First-principles data

When a GeIr(001) slab (space group Pnma) (12.5 Å thin film) is calculated with WC (remark: doubtful: it includes the strain energy of another functional's geometry), the γ_surf is 1.68 J/m2.

When a two-dimensional (2D) nanosheet of GaSbSe2Te (space group Cm) (2 layers thick) is calculated with PBE+D3(BJ), the mean nearest-neighbor separation is 2.712 Å, the thickness excluding van der Waals radii is 15.94 Å and the average spacing between neighboring layers is 9.354 Å.

In experiments on AsMn (hexagonal, P63/mmc), the density is 6.2 g/cm³ (X-ray diffraction). We ran DFT-PBEsol on AsMn (space group Pnma) and found that its lattice parameter along the a axis is 5.405 Å, its cell parameter along the b axis is 3.365 Å, its c lattice constant is 5.962 Å, its theoretical density is 7.954 g/cm³, its mean nearest-neighbor separation is 2.331 Å and its minimum nearest-neighbour distance is 2.331 Å.

When the (001) surface of Ga2Al2SiO8 (space group C2/m) (14.9 Å film) is calculated with PBE0, the calculated Eg is 4.18 eV.

Measurements on bulk ZnTe (F-43m) find a band gap of 2.26 eV. We ran DFT-PBE on the (10-10) surface of ZnTe (space group P6422) (9.9 Å film) and found that its calculated smallest valence-to-conduction band gap at the same k-point is 1.058 eV.

We ran DFT-PBEsol on a L12 FePd3(111) slab (6.6 Å thin film) and found that its γ_surf is 1.77 J/m2.

We ran DFT-PBE on a Cd2MgS3(010) slab (space group Imm2) (12.2 Å thin film) and found that its electron affinity χ is 4.29 eV.

We ran LDA (VWN) on an Au(001) slab (10.2 Å thin film) and found that its DOS near EF (about ±0.2 eV) is 0.269 states/eV per atom.

When the neutral lanthanum vacancy in B2Ir3La (space group P6/mmm) (36-atom cell, μi = μi(pure element)) is calculated with DFT-PBEsol, the defect formation energy is 3.37 eV.

When an AsCo2S2Sb(001) slab (space group P2_1) (11.5 Å thin film) is calculated with DFT-PBE, the VBM depth below vacuum is 4.80 eV.

We ran DFT (r2SCAN) on AlInN6Sc2Y2 (space group Cm) and found that its average distance between Sc and its 6 nearest neighbours is 2.265 Å and its average distance between Al and its 6 nearest neighbours is 2.209 Å.

In the lab, AlCo (Pm-3m) shows a bulk modulus of 162 GPa (CsCl type). When B2 AlCo (space group Pm-3m) is calculated with PET-MAD-S 1.6 (machine-learned potential), the bulk modulus B is 161 GPa.

We ran DFT (r2SCAN) on an Al2CuNi(010) slab (space group Cm) (8.7 Å thin film) and found that its WF is 4.41 eV.

We ran MS2 on GeSn (space group R-3m) and found that its DOS near EF (about ±0.4 eV) is 0.056 states/eV per atom.

When N8Si3Zr3 (space group Pm) is calculated with DFT-PBE (remark: doubtful), the hole eff. mass (directional harmonic avg.) is 1.710 m₀.

We ran PBE+D3(BJ) on an orthorhombic N2SiZn(100) slab (7.9 Å thin film) and found that its electron affinity χ is 3.28 eV.